First-principles data

[DFT-HSE06] HgSn2ZnS4 [C2/m]: calculated direct band gap = 1.659 eV, directional harmonic mean hole mass ⟨1/mh*⟩⁻¹ = 0.332 mₑ
[GW (G₀W₀@HSE06)] CuBS2 [I-42d], +3% biaxial (110) strain at constant perpendicular cell length: calculated direct band gap = 2.939 eV [expt.: CuBS2 (I-42d): optical gap 3.61 eV (at an unstated temperature, by diffuse reflectance, on a powder)]
[evGW@r²SCAN] ordered Cd0.4Zn0.6O [Cm]: calculated direct band gap = 1.567 eV [expt.: Cd0.4Zn0.6O (alloy, wurtzite, P63mc): optical gap 2.95 eV (direct, electrodeposited polycrystalline film, optical transmission)]
[evGW@r²SCAN] BeCd3S4 [I-42m]: calculated direct band gap = 3.102 eV
[PBE0] Al4SiC4 [P63mc], +3% uniaxial strain along [1-100]: calculated direct band gap = 3.226 eV, strain-induced change in total energy = 10.22 meV/atom, longitudinal stress in uniaxial tension (+) or compression (−) = 9.680 GPa [expt.: unstrained Al4SiC4 (hexagonal wurtzite-type Al4SiC4, P63mc): smallest direct gap 3.2 eV (phase modulated spectroscopic ellipsometry)]
[TASK] ScAl2N3 [P3m1], at 12 GPa: calculated direct band gap = 4.141 eV
[DFT (LDA)] YSc4GaN6 [P-3m1], with the lattice vectors of YSc4InN6: calculated direct band gap = 1.013 eV
[WC] arsenic trioxide [P31c]: calculated direct band gap = 2.854 eV [expt.: As2O3 (monoclinic, P21/c): band gap 4.0 eV]
[DFT-HSE06] tetragonal lead titanate [P4mm], -0.75% uniaxial strain parallel to [110]: calculated direct band gap = 3.978 eV
[PBEsol+D3(BJ)] Cs4BaSr3Bi4 [I-42m], +1.6% biaxial (001) strain at constant perpendicular cell length: calculated direct band gap = 0.621 eV
[DD-r²SCANH] Ba2GeSe4 [P21/m]: calculated direct band gap = 2.988 eV
[SCAN+rVV10] Cs2AuBr [R3m], on the lattice of Cs2AuI: calculated direct band gap = 3.548 eV